Calculated properties

DFT-PBE gives CdZnSeTe in P3m1 an average volume per atom of 29.7 Å^3/atom.
PET-OMat-S (machine-learned potential) gives zinc-blende aluminum monophosphide(1 1 0) (17.5 Å thick film) a surface energy γ of 0.89 J m⁻².
DFT-r2SCAN gives tellurium on the bromine site (Te$_{\mathrm{Br}}$) in Na$_4$PBr in No. 166 (1 of 4 replaced) (remark: doubtful: it includes the strain energy of another functional's geometry) a ΔE$_{sub}$ of 0.78 eV.
DFT-PBEsol predicts that Ag3Pb3AuBi in Pmm2 has an average volume per atom of 23.6 Å^3/atom.
HSE06@PBE gives a neutral zinc self-interstitial (Zn$_{\mathrm{i}}$) in Be$_3$ZnO$_3$Se in No. 6 (32-atom supercell) a computed maximum gap around the Fermi energy of 2.347 eV and a computed HOMO-LUMO energy gap ΔE$_{HL}$ of 2.347 eV.
LAK predicts that orthorhombic MgSiN2 in Pna21 has a computed maximum gap around the Fermi energy of 5.377 eV and a computed HOMO-LUMO energy gap ΔE$_{HL}$ of 5.377 eV. Experiment gives it a band gap of 5.6 eV (wurtzite-type superstructure, orthorhombic, powder, X-ray absorption and emission spectroscopy).
DFT-PBEsol predicts that Ga$_4$AlP$_5$ in No. 160 has a length of lattice vector a of 3.850 Å and a c-axis length of 47.13 Å.
DFT-r2SCAN gives a neutral Al vacancy in GaAlAsSb in R3m (under +0.8% of biaxial strain in the (0001) plane (on the ordered crystal's own axes), 28-atom cell, from the pure elements) (remark: doubtful) a defect formation enthalpy ΔH$_f$ of 3.47 eV.
DFT-r2SCAN gives PdAsSe in No. 198 an average volume per atom of 19.3 Å^3/atom. In the lab, it shows a volume of 18.87 Å³/atom (diffraction).
DFT-PBEsol predicts that SnSi$_3$(11$\bar{2}$0) in No. 160 (6.0 Å film with H-terminated surfaces) has an electron affinity of 3.42 eV.
DFT-PBEsol gives lead on the aluminum site (Pb$_{\mathrm{Al}}$) in In$_3$AlO$_6$ in No. 146 (1 of 4 replaced) (remark: doubtful) a net spin magnetic moment per cell of 0.481 μB and a largest local magnetic moment (spin contribution) of 0.055 μB.
revPBE gives BaSr2TiMoO8 in R3m (remark: doubtful: it includes the strain energy of another functional's geometry) a formation energy referenced to the R3m phases of Ba$_3$TiMoO$_8$ and Sr$_3$TiMoO$_8$ of 7.100 meV per atom.